First-principles data

crystal  symmetry  case  theory  calculated band gap [eV]  expt.
calcium disilicide  P6/mmm, hexagonal  constrained to the BaSi2 lattice  DFT-PBE  0.00  unstrained CaSi2 (6-layer polytype, R-3m): band gap = 0 eV (metallic, no gap)
ordered In0.2Ga0.8N  R3m, rhombohedral  under biaxial strain of +1.5% in the (0001) plane  DFT (LDA)  0.77  In0.2Ga0.8N (alloy, P63mc): band gap = 2.58 eV (film, 51 nm, band-edge photoluminescence peak)
ZrAl2BaO6  P21/m, monoclinic  under an applied pressure of 6 GPa  HSE06@PBE  4.05  -
cesium magnesium bromide  P63/mmc, hexagonal  -  PBE+D3(BJ)  4.19  -
Al3B5N8  Imm2, orthorhombic  under an applied pressure of 4.5 GPa  rev-vdW-DF2  2.21  -
Hf2TaC2Si  P3m1, trigonal  -  DFT-r2SCAN  0.00  -
InGaAl2N4  P3m1  +2% biaxial strain in the (0001) plane, other dimensions held  DFT-PBE  1.17  -
TiNi2MnO6  R3, rhombohedral  -  DFT-PBE  0.78  -
ordered Ge0.625Si0.375  P3m1, trigonal  under biaxial strain of +2% in the (0001) plane  GFN1-xTB (tight binding)  0.24  -
titanium dioxide  P3221, trigonal  -  DFT-PBE  3.40  TiO2 (phase not stated): band gap = 3.0 eV (298 K)
HgAlInO2Se2  C2  -  PBE+D4  0.83  -
AlBP2  P-6m2, hexagonal  -  rVV10  0.29  -
ordered MoSSe0.5Te0.5  P3m1, trigonal  under biaxial strain of -2.4% in the (0001) plane  DFT-HSE06  0.74  -
ordered Sn0.25Si0.75O2  Cmmm, orthorhombic  constrained to the GeSi3O8 lattice  revTPSS  4.28  -
ordered Mg0.75Zn0.25O  Pm-3m, cubic  under biaxial strain of -1.6% in the (001) plane  HSE06@PBE  4.03  -
ordered Sn0.0625Si0.4375Ge0.5  P-4m2, tetragonal  +1.5% [001]/[100] shear strain  DFT-PBEsol  0.19  -